Computed values

| formula | symmetry | system | functional | remark | result | measured |
|---|---|---|---|---|---|---|
| LuMg2O6Sb | R3 | - | WC | doubtful: it includes the strain energy of another functional's geometry | formation energy -2.51 eV/atom | - |
| C10H6Br2N2O4 | P-1 | - | HSE06+D3 | - | theoretical band gap 2.32 eV | - |
| C2GaW3 | P63/mmc | -2.4% biaxial strain parallel to (0001) | HSEsol | - | theoretical band gap 0.00 eV | - |
| AgCoCuRu | Pmm2 | - | r2SCAN | - | density 10.09 g/cm³; mean distance to the nearest neighbour 2.578 Å; lattice constant a 2.650 Å; lattice constant b 4.569 Å; lattice constant c 4.506 Å; mean distance from the Ru site to its 12 nearest neighbours 2.686 Å | - |
| Gd2S3-type yttrium oxide | - | -2% strain applied along the [010] axis | HSE06 | - | volume 12.6 Å³/atom | unstrained Y2O3 (Ia-3): volume 15.07 Å³/atom (298 K, diffraction) |
| Br6CaLaNa | P3 | lattice parameters set to NaSrLaBr6 values | PBEsol | - | theoretical band gap 3.26 eV | - |
| InNb15 | Pm-3m | shear strain of +4.5% between the [001] and [110] directions | PET-OMat-S (machine-learned potential) | - | energy relative to the unstrained cell 1.278 meV/atom; shear stress 0.621 GPa | - |
| Bi4Hg3La3 | I-43d | - | PBEsol | - | density of states within about 0.4 eV of the Fermi level 0.570 states/eV per atom | - |
| Ag3Sn | P63/mmc | - | optB88-vdW | - | density of states within about 0.2 eV of the Fermi level 0.271 states/eV per atom; energy relative to the Pmmn structure 6.24 meV/atom | - |
| Al6Rh5Ru | Cmmm | - | r2SCAN | - | elastic Debye temperature 555.5 K | - |
| AuCu7 | Fm-3m | - | LDA | - | density of states within about 0.2 eV of the Fermi level 0.294 states/eV per atom | - |
| CuNb16Pt | Cmmm | (010) biaxial strain, ε∥ = +2.4%, ε⊥ = 0 | HISS+SOC | - | theoretical band gap 0.00 eV | - |
| cadmium metagermanate | R-3c | - | r2SCAN | - | onset of strong absorption (10 per μm) 3.794 eV; reflectance at 589 nm 13.65 %; refractive index at 589 nm 2.172; extinction coefficient at 589 nm 0.002; refractive index at 193 nm 2.245; extinction coefficient at 193 nm 0.744 | - |
| LaCoGe6 | P4/mmm | - | HSE06 | - | formation energy -0.05 eV/atom | - |
| Ni3InSnS2 | R-3m | +1.5% biaxial strain in the (0001) plane | r²SCAN+SOC | - | volume 16.3 Å³/atom | - |
| ScY2AlGaN5 | Cm | - | HSE06 | - | theoretical band gap 3.19 eV | - |
| CsYHgSe3 | Cmcm | +0.75% uniaxial strain along [010] | evGW0@r²SCAN | - | theoretical smallest direct gap 2.709 eV | unstrained CsYHgSe3 (Cmcm): band gap 2.54 eV (single crystal, (001) face, single-crystal optical absorption) |
| Nb2SSeTe2 | P3m1 | lattice parameters set to Mo2SSeTe2 values | r²SCAN+rVV10 | - | density of states within about 0.4 eV of the Fermi level 0.849 states/eV per atom | - |
| B3Hf2 | Cmcm | - | LDA | doubtful: it includes the strain energy of another functional's geometry | formation energy -0.96 eV/atom | - |
| AsAu3Bi2H3La3 | R3 | - | PET-MAD-S 1.6 (machine-learned potential) | - | elastic constant C44 31.86 GPa; Poisson's ratio (Hill average) 0.292; longitudinal speed of sound in a polycrystal 3.146 km/s; transverse speed of sound in a polycrystal 1.706 km/s; elastic Debye temperature 204.8 K | - |
| BaI6SrTl2 | R3 | +4.5% strain applied along the [0001] axis | SCAN | - | mean electron effective mass 1.00 m_e | - |
| Nb4Rh6Ta3 | R-3m | - | PET-OMat-S (machine-learned potential) | - | bulk modulus 220 GPa | - |
| Bi2S4Sb | Imma | +1% strain applied along the [100] axis | BEEF-vdW | - | density of states within about 0.4 eV of the Fermi level 0.348 states/eV per atom | - |
| AsInK | C2/m | lattice parameters set to RbInAs values | PBEsol | doubtful: the gap is so narrow that the bands may be inverted | hole mass (harmonic mean over directions) 0.644 m_e | - |